DFT results

At the DFT (LDA) level, a sheet of Bi₂OS₂ (P4/nmm, #129) (2 layers) shows an ionization energy of 5.25 eV.

According to DFT-PBEsol, the (110) surface of TiTaRu2 (P4/mmm) (6.5 Å film) has a work function of 4.68 eV.

According to DFT-PBEsol, a neutral Rb monovacancy in Rb₂MoAgCl₆ (Fm3̄m, #225) (30-atom cell, from the pure elements) (remark: doubtful) has a defect formation energy of 3.31 eV.

According to PBE+D3(BJ), a sheet of ordered InSe₀.₅S₀.₅ (R3m, #160) (2 layers) (remark: doubtful) has an electron affinity of 4.84 eV.

At the DFT (LDA) level, a sheet of CdCl₂ (R3̄m, #166) (3 layers) shows an ionization energy of 8.03 eV.

According to LAK, LaAlO₃ (Imma, #74) has a computed band gap of 4.34 eV. In the lab, LaAlO3 (amorphous) shows a band gap of 5.6 eV.

According to DFT-PBEsol, GaLuIn₂O₆ (R3, #146) has a density of 7.856 g/cm³, a mean distance to the nearest neighbour of 2.052 Å, a lattice constant a of 5.392 Å, a lattice constant c of 14.37 Å, a mean distance from In to its 6 nearest neighbours of 2.202 Å and a mean distance from Lu to its 6 nearest neighbours of 2.199 Å.

At the DFT-PBE level, tetragonal CaTiO₃ (I4/mcm, #140) shows a volume of 11.4 Å³/atom. In experiments on CaTiO3 (I4/mcm), the volume is 11.76 Å³/atom (298 K, diffraction).

At the DFT-PBE level, a neutral Te monovacancy (site 4 of 5) in Mg₂HgZn₂Te₅ (Cm, #8) (30-atom cell) shows a mean outward shift of the defect site's first shell of neighbours of 0.029 Å and a largest shift of a host atom of 1.204 Å.

According to PBE+U, the (100) face of ordered Hf₀.₅Ti₀.₅O₂ (I4̄m2, #119) (7.8 Å film) has a computed band gap of 3.37 eV. When Hf0.5Ti0.5O2 (orthorhombic, Pbcn) is measured, the optical gap is 3.42 eV (film, annealed, indirect allowed transition, XPS Hf:Ti 0.38:0.62, optical absorption).

At the DFT-PBEsol level, Sb substituting for Te in HgZnSeTe (P3m1, #156) (1 in 9) shows a substitution energy of 0.77 eV.

At the DFT-r2SCAN level, B substituting for N in ordered Ta₀.₅Nb₀.₅N (P6̄, #174) (1 in 18) shows a density of states within about 0.4 eV of the Fermi level of 0.118 states/eV per atom.